DFT results

According to SevenNet-0 (machine-learned potential), B₂O₇SrY₂ (R32) has a heat of formation of -2.98 eV/atom. In experiments on AlAs (F-43m), the volume is 22.67 Å³/atom (diffraction). According to vdW-DF-cx, B3 aluminum arsenide has a cell volume per atom of 23.5 Å^3/atom. At the HSEsol level, Mo₄S₃Se₅ (P3m1) shows a calculated largest eigenvalue gap in the neighborhood of the Fermi level of 0.644 eV and a calculated E_gap (HOMO-LUMO) of 0.644 eV. At the GGA-PBEsol level, Cs3RbCl4 (Im-3m) shows a static k value of 9.2. At the GGA-PBE level, a B₂MgS₆Sr₂(100) slab (C2/m) (14.5 Å film) (remark: doubtful: it includes the strain energy of another functional's geometry) shows an E_surf of 0.51 J/m². At the r²SCAN level, O substituting for N (site 3 of 3) in GaAl5N6 (P31m) (5.56% O) shows an a of 5.417 Å, a c-axis lattice parameter of 5.045 Å, a mean dopant-site bond length (CN = 4) of 1.958 Å and a ΔV/V (per-atom volumes) of 1.202 %. According to PET-OMat-S+D3(BJ) (machine-learned potential), CdHg₂S₃ (Cmc2₁) has a K_0 of 57 GPa. According to r2SCAN+rVV10, the neutral tantalum self-interstitial in PtSe₄Ta (P-3m1) (24-atom cell, from the pure elements) (remark: doubtful: it includes the strain energy of another functional's geometry) has a ΔE_f of 0.25 eV. Measurements on bulk SrCl2 (Fm-3m) find a band gap of 7.5 eV. At the HSE06@PBE level, the (100) surface of SrCl2 (Pnnm) (16.5 Å film) shows a calculated smallest direct gap of 6.383 eV. At the PET-OMAD-S+D3(BJ) (machine-learned potential) level, AsGaInP (Cm) shows a maximum zone-centre vibrational frequency of the computational cell of 358.7 1/cm. According to LDA, a neutral silicon vacancy in GeO₆Si₂ (C2) (36-atom cell) has a total magnetization of the cell of 4 μB and a largest atomic spin magnetic moment of 0.995 μB. According to MACE-MPA-0 (machine-learned potential), Ge₂MgO₄Zn (Cmmm) has a maximum zone-centre vibrational frequency of the computational cell of 423.7 1/cm.